Simulation summary

Task: estimate the r²SCAN result for ordered Na₀.₂Li₀.₈H (R3̄m, no. 166).
Answer: ΔH_f -0.40 eV atom⁻¹

Task: estimate the r²SCAN result for Hf2Pd5Au (P4/mmm).
Answer: ΔH_f -0.71 eV atom⁻¹

Task: estimate the r²SCAN result for BaSrMgSi2 (Amm2).
Answer: ΔH_f -0.47 eV atom⁻¹

Task: estimate the HSE06+D3 result for ordered CuAlSe₀.₅S₁.₅ (Pm, no. 6).
Answer: ΔH_f -0.89 eV atom⁻¹

Task: estimate the HSE06+D3 result for BiInP₂S₆ (P2₁, no. 4).
Answer: ΔH_f -0.38 eV atom⁻¹

Q: What does r²SCAN give for FeGe2 (I4/mcm)?
A: The ΔH_f is 0.10 eV atom⁻¹.

Q: What does r²SCAN+rVV10 give for PbVO₃Cl (Pca2₁, no. 29) (non-spin-polarized)?
A: The ΔH_f is -2.10 eV atom⁻¹.

Q: What does r²SCAN give for CsCl-type YCu?
A: The ΔH_f is -0.22 eV atom⁻¹.
When it is measured, the formation enthalpy is -0.2 eV/atom.

Task: estimate the r²SCAN+rVV10 result for MoS₃ (P2₁/m, no. 11).
Answer: ΔH_f -0.45 eV atom⁻¹
Measurements on MoS3 (phase not stated) find a formation enthalpy of -61.2 kcal/mol (298 K).

Task: estimate the r²SCAN result for ZnAl₂O₄ spinel.
Answer: ΔH_f -2.91 eV atom⁻¹
In the lab, it shows a formation enthalpy of -2067 kJ/mol, or -3.06 eV/atom (cubic).

Task: estimate the r²SCAN result for Pb₂OF₂ (P4₂/nmc, no. 137).
Answer: ΔH_f -2.05 eV atom⁻¹

Task: estimate the r²SCAN result for Pt₅GaP (P4/mmm, no. 123).
Answer: ΔH_f -0.50 eV atom⁻¹

Task: estimate the r²SCAN result for SrCuC (C2/m).
Answer: ΔH_f -0.03 eV atom⁻¹

Q: What does r²SCAN give for LuRh₂Sb (Fm3̄m, no. 225)?
A: The ΔH_f is -0.78 eV atom⁻¹.

Task: estimate the r²SCAN result for Tl₂CuRhCl₆ (I4/m, no. 87).
Answer: ΔH_f -0.95 eV atom⁻¹

Task: estimate the PBE result for AuMoS₂ (P6̄m2, no. 187).
Answer: ΔH_f -0.48 eV atom⁻¹